{"compound": "WZ indium arsenide", "method": "HSE06+D3(BJ)", "calculated minimum direct band gap [eV]": 0.447, "measured": "InAs (wurtzite, P63mc): band gap = 0.44 eV (nanostructure, 300 K, polarized photocurrent spectroscopy)"}
{"compound": "orthorhombic germanium selenide", "system": "2D slab, N = 3 layers", "method": "HSE06@PBE", "ionization potential [eV]": 4.80, "measured": "GeSe (orthorhombic (GeS-type, Pnma)): ionisation energy = 5.47 eV (photoemission)"}
{"compound": "rhombohedral AuPt", "space_group": "#166", "system": "(10-10)-oriented surface, 6.5 Å thick film", "method": "DFT (r2SCAN)", "electronic density of states near the Fermi level (within about 0.2 eV) [states/eV per atom]": 0.852}
{"compound": "orthorhombic vanadium pentoxide", "space_group": "#59", "system": "(010)-oriented surface, 17.5 Å thick film", "method": "PBE+U", "remark": "doubtful: it includes the strain energy of another functional's geometry", "specific surface energy [J m-2]": 0.48}
{"compound": "rhombohedral CHgOSn", "space_group": "#160", "system": "(11-20)-oriented surface, 10.9 Å thick film", "method": "WC", "ionization potential [eV]": 5.02}
{"compound": "B2 TiZn", "system": "neutral vacant Ti site, Zn-rich environment, 32 atoms per supercell", "method": "DFT-PBE", "remark": "doubtful", "formation energy E_f [eV]": 1.41}
{"compound": "trigonal GaInPSb", "space_group": "#156", "system": "(11-20)-oriented surface, 4.2 Å thick film", "method": "DFT-PBEsol", "mean NN distance [Å]": 2.431, "slab thickness between the outermost nuclei [Å]": 3.215, "shortest interatomic contact [Å]": 2.296}
{"compound": "trigonal ordered W0.25Mo0.75N", "space_group": "#164", "method": "WC", "electronic density of states near the Fermi level (within about 0.4 eV) [states/eV per atom]": 0.395}
{"compound": "C49 TiSi2", "space_group": "Cmcm", "system": "(001) surface, 8.8 Å film", "method": "DFT-PBE", "electronic density of states near the Fermi level (within about 0.2 eV) [states/eV per atom]": 0.338}
{"compound": "cubic NbNiSi", "space_group": "#216", "system": "neutral Nb on the Ni site, 24-atom cell, chemical potentials of the pure elements", "method": "r²SCAN+rVV10", "remark": "doubtful: it includes the strain energy of another functional's geometry", "formation energy E_f [eV]": 2.60}
{"compound": "monoclinic ordered Sn0.25Si0.75O2", "space_group": "#5", "method": "DFT-PBEsol", "a [Å]": 7.219, "b lattice parameter [Å]": 7.181, "lattice parameter c [Å]": 7.238}
{"compound": "PtCuAl", "space_group": "Ima2", "method": "DFT-PBE", "a [Å]": 4.634, "b lattice parameter [Å]": 6.546, "lattice parameter c [Å]": 5.609, "theoretical density [g/cm3]": 11.15, "mean NN distance [Å]": 2.472, "shortest interatomic contact [Å]": 2.317}